Simulation summary

At the PET-OMat-S (machine-learned potential) level, Zn2SnSiP4 [I-4] shows a volume of 21 A^3/atom.
When FeCN2 (P63/mmc) is measured, the volume is 10.87 Å³/atom (293 K, diffraction). At the SevenNet-l3i5 (machine-learned potential) level, iron(II) carbodiimide [Cmcm, No. 63] (remark: doubtful) shows a volume of 10 A^3/atom.